Simulation summary

Crystal  Symmetry  Case  Theory  Remark  Result  experimental value
NbMnFeGa  P-43m, #215  -  DFT (r2SCAN)  -  net magnetic moment μ 1.27 μ_B/atom  -
IrCo3Ag3Cu  P-4m2  -  DFT (PBEsol)  -  net magnetic moment μ 0.76 μ_B/atom  -
PuGe2  C2/c, #15  uniaxial strain ∥ [001]: +1.5%  DFT (PBEsol)  -  net magnetic moment μ 0.00 μ_B/atom  -
V5Pd2  I4/mmm, #139  -  DFT (PBEsol)  -  atomic volume 13.4 Å^3/atom  -
Mg3GaSn4  Pmmm  +0.5% biaxial strain in the (001) plane  DFT (LDA)  -  N(E) within ~0.2 eV of EF 0.435 states/eV per atom  -
RePd5  Cmmm  -2.4% biaxial strain in the (001) plane  hybrid DFT (HSE06)  -  N(E) within ~0.2 eV of EF 0.645 states/eV per atom; strain energy 17.00 meV atom⁻¹; avg. in-plane stress (+ = tension) -8.212 GPa  -
α-cristobalite-like CO2  P41212  -  DFT (PBEsol)  -  atomic volume 7.6 Å^3/atom  CO2 (Pa-3): volume = 14.82 Å³/atom (150 K, diffraction)
Ta2HfC  P63/mmc  at 15 GPa  HSEsol  -  N(E) within ~0.2 eV of EF 0.655 states/eV per atom  -
MgTaAg6  P4/mmm, #123  -  hybrid DFT (HSE06)  -  theoretical band gap 0.00 eV  -
Ni2CuSn  Fm-3m  -  LAK  -  N(E) within ~0.2 eV of EF 0.557 states/eV per atom; average vF 6.125 10⁵ m/s  -
BaMg2LaCu  P4/mmm, #123  -  LDA (VWN)  -  N(E) within ~0.2 eV of EF 1.059 states/eV per atom  -
Sc3Ni2Hg  P4/mmm  -  HSE12s  -  theoretical band gap 0.00 eV  -
Li7TaO6  R3, #146  ε_biax = +1% in the (10-10) plane, all other strains zero  DFT (r2SCAN)  doubtful  average electron effective mass 2.69 m_0  -
TiSn2S2Te2Se2  C2/m, #12  -3% biaxial strain parallel to (100)  rev-vdW-DF2  -  N(E) within ~0.2 eV of EF 0.410 states/eV per atom; avg. in-plane stress (+ = tension) -2.084 GPa  -
GeH2Br2  C2/m  on the lattice of GeH2Cl2  MS2  doubtful  harmonic mean of the directional hole effective masses 1.551 m_0  -
stannite-type Cu2CdSiTe4  -  +2.4% biaxial strain parallel to (110)  hybrid DFT (HSE06)  doubtful  average electron effective mass 0.21 m_0  -
Sc2FeCo3  R-3m, #166  +1.6% biaxial strain parallel to (0001)  DFT (r2SCAN)  doubtful  μ_orb of the most magnetic element 0.037 μB; strain energy 5.045 meV atom⁻¹; avg. in-plane stress (+ = tension) 3.715 GPa  -
V2C  P-3m1, #164  -  GFN1-xTB (tight binding)  -  polycrystalline shear modulus in the Voigt-Reuss-Hill approximation 62.40 GPa; Hill Young's modulus EH 159.8 GPa; elastic stiffness constant C11 231.1 GPa; elastic stiffness constant C12 76.61 GPa; elastic stiffness constant C13 68.65 GPa; elastic stiffness constant C33 202.6 GPa  -
TaNi2  Fd-3m, #227  -  mBEEF  -  ΔEf -0.22 eV atom⁻¹  -
MgCd3SeTe3  R3m  -  PET-MAD-S 1.6+D3(BJ) (machine-learned potential)  -  bulk modulus B 42 GPa  -
GaAl7Sb2As6  Pm, #6  -  DFT (r2SCAN)  -  theoretical lowest direct band-gap energy E_dir 1.146 eV  -
Sc3RuIr2Al3  P-62m  -1.2% uniaxial strain along [0001]  BLYP  doubtful  N(E) within ~0.2 eV of EF 0.788 states/eV per atom  -
ZrPdGe  P6_3mc, #186  -  OFR2  -  ΔEf -0.85 eV atom⁻¹  -
LiRhSi2O6  R3, #146  -  DFT (PBEsol)  -  atomic volume 8.4 Å^3/atom  -
HfSn2S2Te2Se2  C2/m, #12  -  vdW-DF3-opt1  -  N(E) within ~0.2 eV of EF 0.268 states/eV per atom  -
C18H12N2S2  P-1, #2  P = 8 GPa  r2SCAN+D3(BJ)  -  a-axis lattice constant 3.212 Å; lattice constant b 7.201 Å; unit cell dimension c 12.05 Å; density 1.938 g cm⁻³; mean nearest-neighbour (NN) spacing 1.177 Å; shortest S–neighbor distance in the first coordination shell 1.660 Å  -
Ru9Ni  P-6m2, #187  -  vdW-DF3-opt1  -  N(E) within ~0.2 eV of EF 0.921 states/eV per atom  -
La2AlTe  R-3m, #166  -  DFT (r2SCAN)  -  θD from elastic constants 212.3 K  -
K3Ag3SbAs  R3m  at 6 GPa  evGW0@PBEsol  -  theoretical band gap 1.23 eV  -
Ge6S3Se2Te  Cm, #8  -1.2% biaxial strain parallel to (001)  WC  doubtful: the gap is so narrow that the bands may be crossed or inverted  theoretical lowest direct band-gap energy E_dir 0.111 eV  -
CaMgZn2Se4  Imm2, #44  -  DFT (LDA)  -  average electron effective mass 0.15 m_0  -
HfNb3O8  R-3m, #166  +2% biaxial strain parallel to (0001)  DFT (PBEsol)  -  theoretical band gap 0.00 eV  -